Simulation summary

Q: What does DFT (r2SCAN) give for Zr2CdZn6 (#191)?
A: The volume is 17.0 Å³/atom.

Q: What does PET-OMat-S (machine-learned potential) give for Cs3RbNi2O4 (Amm2)?
A: The volume is 26.4 Å³/atom.

Task: estimate the DFT (LDA) result for Cs2PbSe2O8 (#166).
Answer: volume 16.8 Å³/atom

Q: What does r2SCAN+SOC give for AgCuAl (#164)?
A: The volume is 14.4 Å³/atom.

Task: estimate the PET-OMat-S (machine-learned potential) result for Na2ZnSnSe4 (#121).
Answer: volume 29.7 Å³/atom

Q: What does hybrid DFT (HSE06) give for CaZnOTe (#186)?
A: The volume is 21.6 Å³/atom.

Q: What does DFT (LDA) give for Ni2Al (#36)?
A: The volume is 11.3 Å³/atom.

Q: What does MACE-MPA-0 (machine-learned potential) give for Zr6AuAg (Pm-3)?
A: The volume is 20.8 Å³/atom.

Q: What does PET-OMAD-S (machine-learned potential) give for AuCuHgSiS4 (#82)?
A: The volume is 20.0 Å³/atom.

Q: What does PET-OMat-S (machine-learned potential) give for InZr2N3 (C2/m)?
A: The volume is 12.5 Å³/atom.

Q: What does DFT (LDA) give for Na2ZnO2 (#139)?
A: The volume is 13.4 Å³/atom.

Q: What does DFT (r2SCAN) give for GeSi5C5Sn (#156) (+1.6% biaxial strain in the (0001) plane)?
A: The volume is 12.9 Å³/atom.

Task: estimate the WC result for strontium orthogermanate (#11) (at 4 GPa).
Answer: volume 14.5 Å³/atom

Task: estimate the rigid-ion Morse (force field) result for Mg3ZnO4 (Cmmm) (at 4 GPa).
Answer: volume 9.2 Å³/atom

Q: What does hybrid DFT (HSE06) give for Zr2Ta2CoIrSi4 (#21) (remark: doubtful)?
A: The volume is 16.3 Å³/atom.

Q: What does AM05 give for aluminum antimonide (#194)?
A: The volume is 23.2 Å³/atom.
In the lab, AlSb (F-43m) shows a volume of 28.86 Å³/atom (diffraction).

Q: What does r2SCAN+SOC give for Sc2Co3Ga (#166) (at 10 GPa)?
A: The volume is 13.1 Å³/atom.

Task: estimate the optB88-vdW result for PtS2Cl6 (P-1) (at 8 GPa).
Answer: volume 20.0 Å³/atom

Task: estimate the SG4 result for Ba5CaSr3Mg3 (#35).
Answer: volume 46.7 Å³/atom

Q: What does DFT (PBEsol) give for In3AlPAs3 (#25) (at 2 GPa)?
A: The volume is 25.2 Å³/atom.

Q: What does DFT (r2SCAN) give for In2Ga2PSbAs2 (#6)?
A: The volume is 26.3 Å³/atom.

Q: What does DFT (PBEsol) give for AuInSn2 (P4mm)?
A: The volume is 23.2 Å³/atom.

Task: estimate the DFT (r2SCAN) result for Ca4N2HBr (R-3m).
Answer: volume 18.1 Å³/atom

Q: What does r2SCAN0 give for Cd3ZnSe3Te (Cm)?
A: The volume is 28.4 Å³/atom.

Q: What does DFT (r2SCAN) give for Cu6S2Se (I4/mmm)?
A: The volume is 14.7 Å³/atom.

Q: What does DFT (r2SCAN) give for Y4FeRuNi2 (I4/mmm)?
A: The volume is 19.1 Å³/atom.

Q: What does r2SCAN+SOC give for PtAg3 (#221) (+1% biaxial strain in the (111) plane)?
A: The volume is 16.8 Å³/atom.

Q: What does DFT (LDA) give for silver orthovanadate (#44)?
A: The volume is 13.4 Å³/atom.
In experiments on Ag3VO4 (C2/c), the volume is 14.55 Å³/atom (153 K, diffraction).

Task: estimate the rMS-RPBEl result for BaSrAlGa3O8 (P3).
Answer: volume 14.9 Å³/atom

Q: What does DFT (r2SCAN) give for ScAuO2 (#166)?
A: The volume is 13.9 Å³/atom.

Q: What does SevenNet-0 (machine-learned potential) give for BaRuAs2 (#166) (remark: doubtful: it relaxed to a cell whose proportions differ from the given one's by over 8%)?
A: The volume is 23.1 Å³/atom.

Task: estimate the AM05 result for NbRhSb (#216) (remark: doubtful).
Answer: volume 19.3 Å³/atom